crystal	space group	system	theory	volume per atom [Å³ per atom]	experiment
Pa3Ni4Si4	Immm	-	r²SCAN	16	-
Ba3ZnAl4	P6_3mc	-	r²SCAN	29	-
La6Mg6Pd6H	P-6	treated as non-magnetic	r²SCAN	23	-
HfCd8Sn4Ge3P16	I-4	-	r2SCANh	24	-
ScIn31O48	R3	-	r2SCANh	13	-
Bi15Sc16GaO48	R3	-	r2SCANh	13	-
SrCaTi2O6	Cmcm	-	r²SCAN	12	-
As2SeS2	P2_1/c	-	r2SCAN+D4	24	-
O1-NiO2	P-3m1	-	r2SCAN+U+rVV10	10	-
Ti3NbSn2C2	P3m1	-	r2SCAN+rVV10	15	-
ZrGeO4	I4_1/a	-	r²SCAN	11	volume = 10.41 Å³/atom (diffraction)
Tl6Te3S	P2_1/c	-	r²SCAN	38	-